DFT results

Formula & Space group & Functional & Volume [Å³ per atom] & measured \\
\hline
TmAsSe & Pnma, no. 62 & r²SCAN & 21.5 & - \\
TlAgCo2Br6 & C2/c & r²SCAN+U+rVV10 & 29.1 & - \\
La3Ru2Ga4 & C2/m & r²SCAN & 22.2 & - \\
C₉H₄Cl₃IO & P-1, no. 2 & r²SCAN+rVV10 & 14.7 & volume 15.76 Å³/atom (296 K, diffraction) \\
Zn₃Rh₂Ba₂ & C2/m, no. 12 & r²SCAN & 22.7 & - \\
Au₄PdEu & R3m, no. 160 & r²SCAN & 19.6 & - \\
Sr₃Ba₄ & I4/mmm, no. 139 & r²SCAN & 62.8 & - \\
RhTi₃C₂ & P6₃/mmc, no. 194 & r²SCAN & 11.8 & - \\
Zr2TiZn5 & I4/mmm & r²SCAN & 16.3 & - \\
V₃NbC₂ & Imma, no. 74 & r²SCAN & 11.9 & - \\
pyrochlore Hg₂Cu₂SF₆ & - & r²SCAN & 14.1 & volume 14.06 Å³/atom (diffraction) \\
ThGeN & P2₁/m, no. 11 & r²SCAN & 20.4 & - \\
ScFeNiAl & F-43m & r²SCAN & 14.0 & - \\
C₁₀H₉N₃O₂ & P-1, no. 2 & r²SCAN+rVV10 & 9.3 & volume 9.86 Å³/atom (100 K, diffraction) \\
La2Fe7 & R-3m & r²SCAN & 16.5 & - \\
Au₄Ag & I4/m, no. 87 & r²SCAN & 17.5 & - \\
CaCu3Mn3RuO12 & R-3 & r²SCAN+U & 9.7 & - \\
IrRhSr₂Ge₂ & Ibam, no. 72 & r²SCAN+rVV10 & 24.4 & - \\
Y2Au2Sn3 & Cmcm & r²SCAN & 23.7 & - \\
FeTiHf₂ & Imm2, no. 44 & r²SCAN & 17.7 & - \\
Li₂Fr₂SiO₄ & P-1, no. 2 & r²SCAN & 16.9 & - \\
Fr₅Sb₂Br₁₂ & C2/m, no. 12 & r²SCAN+rVV10 & 49.4 & - \\
GaTi₃N & Cmcm, no. 63 & r²SCAN & 13.5 & - \\
CaSr₂BaCl₈ & Pmmm, no. 47 & r²SCAN+rVV10 & 28.2 & - \\
ReNClF₅ & P2₁/m, no. 11 & r²SCAN+rVV10 & 15.3 & - \\
Sr2SnSbP & P21/m & r²SCAN+rVV10 & 33.1 & - \\
TiFeZnLaO₆ & Pc, no. 7 & r²SCAN+U & 12.1 & - \\
Sn₃Ag₃Se₈ & R-3m, no. 166 & r²SCAN+rVV10 & 25.4 & - \\
C₁₆H₂₀N₄O₄ & P-1, no. 2 & r²SCAN+rVV10 & 9.0 & volume 9.54 Å³/atom (100 K, diffraction) \\
Bi₂Ba₄O & I4mm, no. 107 & r²SCAN+rVV10 & 37.1 & - \\
Pb₃O₂(SO₄) (dibasic lead sulfate) & Cmcm, no. 63 & r²SCAN+rVV10 & 17.5 & Pb3O2(SO4) (P21/m): volume 16.23 Å³/atom (diffraction) \\
Sr4Au9In13 & P-6m2 & r²SCAN & 24.2 & - \\